DFT results

Compound  Space group  Case  Method  Remark  Result  lab value
ordered Sn0.5Ge0.5O2  Pmn21  neutral V_O (next to 3 Ge), 24 atoms/cell  PBE0@PBE  -  computed widest gap near the Fermi level 1.742 eV; computed gap between filled and empty levels 1.742 eV  -
GaAl2BN4  Aem2  -  HSE06@PBE  -  computed widest gap near the Fermi level 4.248 eV; computed gap between filled and empty levels 4.248 eV  -
wolframite-type MnMoO4  -  W_Mo, 1 in every 4 substituted  PBEsol  -  substitution energy -0.56 eV  -
C2FeMnO6  R-3  -  PBEsol  not the ground state  largest spin moment on one atom 4.158 μB  -
As3Hg4Rb  P4/mmm  -  MACE-MPA-0 (machine-learned potential)  doubtful: it relaxed to a cell whose proportions differ from the given one's by over 8%  volume 27.6 Å³/atom  -
TaWN2  Imm2  (100) surface, 7.3 Å film  PET-MAD-S 1.6 (machine-learned potential)  -  surface energy 2.45 J/m2  -
Al2NP  R3m  neutral V_N, 28 atoms/cell  mBJ  doubtful  net spin moment of the cell 1 μB  -
zircon-type HfO4Si(110)  -  7.0 Å thick  HSE06@PBE  -  computed band gap 5.96 eV  bulk HfO4Si (amorphous): band gap = 6.0 eV
N4NbTi3  P4/mmm  -  PBE  -  lowest optical phonon at the zone centre (negative if imaginary) 148.8 cm⁻¹  -
InN  -  (11-20)-oriented film, thickness t ≈ 7 Å  PBEsol  -  electron affinity 4.92 eV  -
ordered W0.5Mo0.5Se2  Pmma  -  PBE+rVV10L  doubtful: it includes the strain energy of another functional's geometry  energy of formation -0.61 eV/atom  -
Zn4Sn4SbP7  P1  -  r²SCAN  -  computed band gap 0.72 eV  -
In6S2Se3Te  -  P_S in a sheet, 1 in every 6 substituted  HSE06@PBE  -  computed widest gap near the Fermi level 1.299 eV; computed gap between filled and empty levels 0.710 eV; net spin moment of the cell 1 μB; largest spin moment on one atom 0.180 μB  -
Al4As3Sb  Pmm2  -  PBEsol  -  mean electron mass 0.20 m_e  -
Al6InO12Y  P1  -  PBE  -  mean electron mass 0.37 m_e  -
B2CrMo(110)  I41md  5.4 Å thick  SevenNet-0 (machine-learned potential)  -  surface energy 2.63 J/m2  -
C3NNb2Ti2  I4/mmm  -  r²SCAN  -  computed band gap 0.00 eV  -
ordered Zr0.5Hf0.5O2(010)  Pmmn  7.1 Å thick  r²SCAN  -  surface energy 1.23 J/m2  -
beta-AlNaO2(010)  -  3.5 Å thick  HSE06@PBE  -  computed smallest direct gap 4.191 eV  -
FeNbSb half-Heusler(110)  -  16.8 Å thick  r²SCAN  doubtful  mean distance to the nearest neighbour 2.494 Å; distance between the film's outermost nuclei 15.03 Å; shortest distance between two atoms 2.344 Å  -
NaNiSe2  C2/c  -  PBE  -  density of states within about 0.2 eV of the Fermi level 0.664 states/eV per atom  -
PS11Se12W12  -  freestanding sheet  r²SCAN  -  largest spin moment on one atom 0.189 μB  -
Cu3Pt(010)  C2/m  8.1 Å thick  r²SCAN+rVV10  doubtful: it includes the strain energy of another functional's geometry  surface energy 2.17 J/m2  -
ordered W0.2Mo0.8(100)  C2/m  6.5 Å thick  EAM (force field)  -  surface energy 2.45 J/m2  -
CdS2Sn  R3m  freestanding sheet, number of layers: 2  r²SCAN+D3(BJ)  doubtful  electron affinity 5.72 eV  -
Mo3S4Se2  Cm  -  LDA  doubtful: it includes the strain energy of another functional's geometry  energy of formation -0.96 eV/atom  -
NbTi3C2Si2  Pmm2  neutral Ti vacancy (site 1 of 3), 32-atom cell  PBEsol  -  density of states within about 0.4 eV of the Fermi level 0.652 states/eV per atom  -
TiMoSe4  P-6m2  Bi substituting for Mo, 1 in 4  LDA  -  density of states within about 0.4 eV of the Fermi level 0.560 states/eV per atom  -
Al2Ge2La  P-3m1  -  PET-OMAD-S (machine-learned potential)  -  volume 22.0 Å³/atom  volume = 22.43 Å³/atom (diffraction)
Co2Rh(11-20)  P-3m1  6.5 Å thick  PBE  -  work function 4.42 eV  -
CrO4Ta  Cmmm  -  PBEsol  -  volume 10.7 Å³/atom  -
CN2Nb4(100)  I-4m2  4.4 Å thick  r²SCAN+SOC  -  density of states within about 0.2 eV of the Fermi level 0.551 states/eV per atom  -